Q: What does DFT (r2SCAN) give for Rh3ReAs4 (#6)?
A: The mean distance d_avg of the 6 nearest atoms from the Re site is 2.536 Å.

Q: What does DFT (LDA) give for Pb4CdS5 (#166) (remark: doubtful: it includes the strain energy of another functional's geometry)?
A: The E_form is -0.68 eV atom⁻¹.

Task: estimate the DFT (PBEsol) result for MnAl2PbO6 (R3) (remark: not the ground state).
Answer: bulk modulus K 177 GPa

Q: What does optPBE-vdW give for UCr2 (#227)?
A: The E_form is 0.19 eV atom⁻¹.

Q: What does DFT (PBEsol) give for NbMn8Fe3 (P3m1) (remark: doubtful)?
A: The density of states N(E) averaged over approximately EF ± 0.4 eV is 1.278 states/eV per atom, the spin polarization near the Fermi level is -3.73 % and the largest local magnetic moment (spin contribution) is 1.920 Bohr magnetons.

Q: What does hybrid DFT (HSE06) give for Ba2Mg2Sb3 (#12) (+0.5% uniaxial strain along [001])?
A: The calculated smallest valence-to-conduction band gap at the same k-point is 0.804 eV, the total energy per atom referenced to zero strain is 0.156 meV atom⁻¹ and the uniaxial stress (tension positive) is 0.314 GPa.

Task: estimate the r2SCAN+D3(BJ)-ATM result for Mg2Zn3Te2O3 (P1).
Answer: atomic volume 17.1 Å³/atom

Task: estimate the r2SCANh result for rock-salt CdS (#225) (at 2.5 GPa).
Answer: atomic volume 19.7 Å³/atom
In experiments on CdS (F-43m) at ambient pressure, the volume is 24.81 Å³/atom (diffraction).

Task: estimate the MACE-MPA-0 (machine-learned potential) result for Ta2WCo9 (R3m).
Answer: atomic volume 12.0 Å³/atom

Task: estimate the PET-OMat-S (machine-learned potential) result for CsFe2P2 (#139).
Answer: elastic modulus C44 25.11 GPa, polycrystalline Poisson's ratio ν (Hill average) 0.204, longitudinal sound velocity vl (polycrystalline) 4.304 km s⁻¹, shear sound speed (polycrystalline) 2.625 km s⁻¹ and θD from elastic constants 314.5 K

Q: What does vdW-DF give for CoPd (#51) (+3% biaxial strain in the (001) plane, other dimensions held)?
A: The density of states N(E) averaged over approximately EF ± 0.2 eV is 1.197 states/eV per atom, the ⟨vF⟩ is 2.480 10⁵ m/s, the spin polarization near the Fermi level is -78.96 % and the largest local magnetic moment (spin contribution) is 1.908 Bohr magnetons.
In the lab, unstrained CoPd (phase not stated) shows an ordered moment of 2 μB (for Co, neutron diffraction).

Task: estimate the MVS result for Fe5Co2Pt (#160).
Answer: total magnetic moment per atom 2.33 μB/atom

Q: What does DFT (r2SCAN) give for SnGe3S2TeSe (#8)?
A: The calculated smallest valence-to-conduction band gap at the same k-point is 0.239 eV.

Task: estimate the optB88-vdW result for UAu2Si2 (#139).
Answer: density of states N(E) averaged over approximately EF ± 0.4 eV 1.271 states/eV per atom and largest local magnetic moment (spin contribution) 2.377 Bohr magnetons
Measurements on it find an ordered moment of 0.9 μB (tetragonal ThCr2Si2 type, single crystal, for U, 2 K, single-crystal neutron diffraction with bulk magnetization).

Q: What does rev-vdW-DF2 give for SiSe2 (#14)?
A: The atomic volume is 27.2 Å³/atom.
In experiments on SiSe2 (Ibam), the volume is 28.25 Å³/atom (diffraction).

Task: estimate the SCAN0 result for AgGaS2 (#166).
Answer: atomic volume 20.0 Å³/atom
Experimentally, AgGaS2 (I-42d) has a volume of 21.15 Å³/atom (diffraction).

Task: estimate the GLLB-SC result for CaK2Se2 (#164) (+0.8% biaxial strain in the (10-10) plane) (remark: doubtful).
Answer: hole conductivity effective mass (directional harmonic mean) 3.247 mₑ

Task: estimate the hybrid DFT (HSE06) result for Ba2InTe4 (#11) (+3% biaxial strain in the (001) plane).
Answer: density of states N(E) averaged over approximately EF ± 0.4 eV 0.060 states/eV per atom

Q: What does MACE-MPA-0 (machine-learned potential) give for La2PdZnSb2O2 (P-4m2)?
A: The bulk modulus K is 79 GPa.

Q: What does DFT (r2SCAN) give for LuF3 (#59) (on the lattice of LaF3) (remark: doubtful: it relaxed to a cell whose proportions differ from the given one's by over 8%)?
A: The hole conductivity effective mass (directional harmonic mean) is 2.335 mₑ.

Task: estimate the DFT (PBEsol) result for InGa2AlSb4 (#111) (remark: doubtful: differences from other cells or methods may come from unequal k-meshes, smearings or other settings).
Answer: bulk modulus K 49 GPa

Task: estimate the hybrid DFT (HSE06) result for Pb6SSeTe4 (#8) (-1% biaxial strain in the (100) plane).
Answer: distance from Se to its farthest first-shell neighbor 3.171 Å and out-of-plane strain ε⊥ for the (100) orientation 0.139 %

Q: What does PBEsol+D3 give for BaAl4 (#139) (+0.75% biaxial strain in the (001) plane)?
A: The calculated band gap is 0.00 eV.

Task: estimate the DFT (PBEsol) result for Al2GaPAs2 (#44) (+6.75% shear strain between [100] and [001]) (remark: doubtful).
Answer: low-frequency dielectric constant 12.4